formula  space group  system  method  volume [Å^3/atom]  lab value
Ti2Nb5 intermetallic  No. 12  -  r2SCAN meta-GGA  17.7  -
Zn5Hg2S4Se3  No. 160  -  DFT (PBEsol)  22.3  -
Rb2CdPbTe4  P4/nbm  -  PET-OMat-S (machine-learned potential)  39.2  -
PbGe3S2Te2  No. 166  -  r2SCAN meta-GGA  24.8  -
AlBNSb  No. 156  -  rVV10  14.8  -
ZrScNO2  No. 24  at a pressure of 8 GPa  HSE06 hybrid DFT  12.0  -
zirconium gold carbide (Zr2Au2C)  No. 166  -  MACE-MPA-0 (machine-learned potential)  17.7  -
fcc iridium  No. 225  (110) in-plane biaxial strain of -3%  r2SCAN meta-GGA  13.7  unstrained Ir (Fm-3m): volume = 14.15 Å³/atom (diffraction)
vanadium tungsten germanide (VW4Ge3)  No. 140  (001) in-plane biaxial strain of +1.5%  DFT (PBEsol)  14.9  -
VFe2Pt2  C2/m  +1% uniaxial strain along [010]  PET-OMat-S (machine-learned potential)  13.6  -
Mg4Pd3Cd  R-3m  -  DFT (PBEsol)  16.6  -
nickel molybdenum tungsten oxide (Ni4Mo3WO16)  No. 5  -  r2SCAN meta-GGA  10.5  -
selenium(IV) oxide (SeO2)  No. 19  -  r2SCAN+D3(BJ)  14.3  SeO2 (P42/mbc): volume = 14.75 Å³/atom (286 K, diffraction)
NaCuSe  P63/mmc  -  vdW-DF3-opt2  19.8  NaCuSe (P4/nmm): volume = 19.11 Å³/atom (diffraction)
barium cobalt lithium nitride (Ba2CoLiN)  No. 123  -  PET-OMat-S (machine-learned potential)  24.7  -
C6H4ClN3  No. 2  at a pressure of 1 GPa  PET-OMAD-S+D3(BJ) (machine-learned potential)  9.6  C6H4ClN3 (P-1) at ambient pressure: volume = 10.63 Å³/atom (100 K, diffraction)